First-principles data

We ran r2SCAN+rVV10 on VTaO<sub>5</sub> (P2<sub>1</sub>/m) (at 3 GPa) and found that its calculated smallest direct gap is 2.030 eV.
When tetragonal TiPbO<sub>3</sub> (P4mm) (-0.5% biaxial strain in the (001) plane) is calculated with PBE0, the calculated smallest direct gap is 4.574 eV.
When NbVTa<sub>2</sub>O<sub>10</sub> (Amm2) (at 10 GPa) is calculated with MS2, the calculated smallest direct gap is 2.205 eV.
We ran PBEsol on AlInBN<sub>3</sub> (P3m1) (on the lattice of GaAlBN3) and found that its calculated smallest direct gap is 1.484 eV.
When CdZnO2 (P3m1) is calculated with SCAN, the calculated smallest direct gap is 0.328 eV.
We ran optB88-vdW on ordered Si<sub>0.5</sub>Ge<sub>0.5</sub> (Cm) (+1.5% shear strain between [010] and [001]) and found that its calculated smallest direct gap is 0.920 eV.
We ran HSE06@PBE on Sn<sub>2</sub>GeSiO<sub>8</sub> (Pmmm) and found that its calculated smallest direct gap is 2.719 eV.
When 2H-SnS<sub>2</sub> (-1% biaxial strain in the (0001) plane) is calculated with GW (G0W0 from PBE), the calculated smallest direct gap is 2.741 eV. In the lab, unstrained SnS2 (P-3m1) shows a smallest direct gap of 2.88 eV (optical measurement).
When a 2D sheet of InSbS<sub>3</sub> is calculated with PBE, the calculated smallest direct gap is 1.482 eV.
When BaCl<sub>2</sub> (P-62m) (-1.5% uniaxial strain along [11-20]) is calculated with HSE06@PBE, the calculated smallest direct gap is 5.848 eV.
We ran optB88-vdW on Ge<sub>2</sub>ZrHfO<sub>6</sub> (Pmm2) and found that its calculated smallest direct gap is 1.773 eV.
When PbGePAs (R3m) is calculated with LDA, the calculated smallest direct gap is 0.376 eV.
We ran PBEsol on Ba<sub>2</sub>H<sub>3</sub>NO<sub>6</sub> (P-62m) (+3.6% biaxial strain in the (0001) plane, other dimensions held) and found that its calculated smallest direct gap is 2.956 eV.
When orthorhombic MgSiN<sub>2</sub> (Pna2<sub>1</sub>) (+3% biaxial strain in the (010) plane) is calculated with LDA, the calculated smallest direct gap is 4.198 eV. In experiments on MgSiN2 (Pna21), the smallest direct gap is 6.35 eV (film, optical transmittance).
When Ruddlesden–Popper Ta<sub>2</sub>SrLi<sub>2</sub>O<sub>7</sub> (I4/mmm) is calculated with PBEsol, the calculated smallest direct gap is 2.539 eV. Experiment gives Ta2SrLi2O7 (Cmcm) an optical gap of 3.9 eV (roughly, at an unstated temperature, by diffuse reflectance, on a powder).
We ran HSE06 on 2H-InAs and found that its calculated smallest direct gap is 0.249 eV. As measured, InAs (wurtzite, P63mc) has a band gap of 0.44 eV (nanostructure, 300 K, polarized photocurrent spectroscopy).
When 4H-SiC (P6<sub>3</sub>mc) (-1% biaxial strain in the (11-20) plane) is calculated with GFN1-xTB (tight binding), the calculated smallest direct gap is 3.122 eV. Experimentally, unstrained SiC (3C, F-43m) has a smallest direct gap of 6.0 eV (298 K).
When ordered Hg<sub>0.25</sub>Zn<sub>0.75</sub>Te (P3m1) (+3% biaxial strain in the (11-20) plane) is calculated with PBE (remark: doubtful: the gap is so narrow that the bands may be crossed or inverted), the calculated smallest direct gap is 0.072 eV.
When AlGaYN<sub>3</sub> (Cm) (+1.5% shear strain between [001] and [100]) is calculated with HSE06@PBE, the calculated smallest direct gap is 3.773 eV.
We ran PBE on SnGaInO<sub>5</sub> (P2/m) and found that its calculated smallest direct gap is 1.236 eV.
When PbZnS2 (P-6m2) is calculated with WC, the calculated smallest direct gap is 0.666 eV.
We ran PBE+D3(BJ) on hexagonal H<sub>2</sub>CdO<sub>2</sub> (-1.5% uniaxial strain along [0001]) and found that its calculated smallest direct gap is 2.062 eV.
When PtHfSe<sub>4</sub> (P2/m) is calculated with HSEsol, the calculated smallest direct gap is 1.206 eV.
When TiZrPb<sub>2</sub>O<sub>6</sub> (P4mm) is calculated with LAK, the calculated smallest direct gap is 2.849 eV.
We ran HSE06@PBE on dolomite-type SrB2SnO6 (R-3) (+3% biaxial strain in the (0001) plane) and found that its calculated smallest direct gap is 5.546 eV.
We ran r2SCAN on AlGaIn2O6 (R3) (2.5 GPa) and found that its calculated smallest direct gap is 2.980 eV.
We ran HSE06@PBE on AlIn<sub>5</sub>P<sub>6</sub> (P-4m2) (+1.2% uniaxial strain along [001]) and found that its calculated smallest direct gap is 1.375 eV.
We ran LDA on ordered Zn<sub>0.5</sub>Hg<sub>0.5</sub>I<sub>2</sub> (P-4m2) (-2.4% biaxial strain in the (001) plane) and found that its calculated smallest direct gap is 1.338 eV.
When InAlSb2 (R3m) is calculated with PBEsol, the calculated smallest direct gap is 0.401 eV.
When YLaO<sub>3</sub> (P3m1) is calculated with GW (G0W0 from PBE), the calculated smallest direct gap is 6.111 eV.
When Mg3HfSn2O9 (P4/mmm) is calculated with mBJ, the calculated smallest direct gap is 3.490 eV.
When WSnO<sub>5</sub> (Pm) is calculated with PBE, the calculated smallest direct gap is 0.832 eV.